Computed values

Re2V2TaSc in Imm2, at a pressure of 12 GPa / CHGNet 0.3.0 (machine-learned potential) / volume per atom: 15.4 Å³ per atom
CrTiN2 in Fd-3m / PET-OMat-S (machine-learned potential) / volume per atom: 9.1 Å³ per atom
CGeSi4 in P3m1 / GFN1-xTB (tight binding) / volume per atom: 18.7 Å³ per atom
cubic barium titanium oxide in Pm-3m / DFT (r2SCAN) / volume per atom: 12.8 Å³ per atom [lab value: volume 12.86 Å³/atom (diffraction)]
Ge2BiSbSe5 in R3m, +1% isotropic strain within the (0001) plane / rev-vdW-DF2 / volume per atom: 26.5 Å³ per atom
CuN2 in Cmcm, at a pressure of 20 GPa / rev-vdW-DF2 / volume per atom: 8.2 Å³ per atom
GaInAsSb in Cm, +2% isotropic strain within the (010) plane / PET-OMat-S (machine-learned potential) / volume per atom: 30.7 Å³ per atom
ordered Sn0.25Ge0.75 in P-4m2 / WC / volume per atom: 25.7 Å³ per atom
cesium monoxide (Cs2O) in P6_3/mmc / DFT (r2SCAN) / volume per atom: 30.8 Å³ per atom [lab value: Cs2O (R-3m): volume 33.10 Å³/atom (diffraction)]
ordered Mg0.5Cd0.5S in R-3m, +0.75% isotropic strain within the (0001) plane / DFT (LDA) / volume per atom: 18.5 Å³ per atom
TiO2 in P3221, +0.8% biaxial strain in the (0001) plane / DFT (PBE) / volume per atom: 20.2 Å³ per atom [lab value: unstrained TiO2 (P42/mnm): volume 10.38 Å³/atom (diffraction)]
SnPbAu2O4 in P-3m1 / DFT (PBE) / volume per atom: 17.7 Å³ per atom
ordered ZrS0.4Se1.6 in P-3m1 / PBE+D3(BJ) (remark: doubtful) / volume per atom: 23.7 Å³ per atom
SrAsFeReO6 in R3 / PET-OMat-S (machine-learned potential) / volume per atom: 13.6 Å³ per atom
Mo3VGe4Si4 in Imm2 / SevenNet-0 (machine-learned potential) / volume per atom: 14.3 Å³ per atom
Hf3S2Se3Te in P3m1, +2.4% isotropic strain within the (0001) plane / rev-vdW-DF2 / volume per atom: 25.4 Å³ per atom